First-principles data

RbLiZnS2 (I-4m2) / HSE06 / calculated smallest direct gap 3.733 eV
CaLaCdCu (F4̄3m) / vdW-DF-C09 / density of states within about 0.2 eV of the Fermi level 0.717 states/eV per atom / mean Fermi velocity 3.942 10⁵ m/s
La6InAgZn4 (I4/mmm) / MACE-MPA-0 (machine-learned potential) / elastic constant C44 30.44 GPa / Poisson's ratio (Hill average) 0.297 / longitudinal speed of sound in a polycrystal 3.322 km/s / transverse speed of sound in a polycrystal 1.786 km/s / elastic Debye temperature 196.2 K
WZ InP, -4.5% biaxial strain parallel to (101̄0) / HSE06 / calculated smallest direct gap 1.327 eV; vs expt.: InP (P63mc): band gap = 1.42 eV (nanostructure, 300 K, photoluminescence)